First-principles data

Ni2VSb (Fm-3m)
functional: PET-OMat-S (machine-learned potential)
lowest ω_opt(Γ) (< 0 if imaginary): 100.4 cm-1

HfSn (Pm-3m)
functional: GGA-PBEsol
mean atomic volume: 21.4 Å^3/atom
experiment: HfSn (P213): volume = 21.88 Å³/atom (diffraction)

NbZrTi2Si4 (Pmmm)
functional: PET-OMAD-S (machine-learned potential)
mean atomic volume: 15.4 Å^3/atom

ZrVWC2 (R3m), -1.2% biaxial strain in the (0001) plane
functional: TPSS
electronic density of states near the Fermi level (within about 0.2 eV): 0.358 states/eV per atom